Calculated properties

[PBEsol+D4] rock-salt CaO (Fm-3m): volume per atom = 13 A^3/atom [experiment: volume = 13.97 Å³/atom (293 K, diffraction)]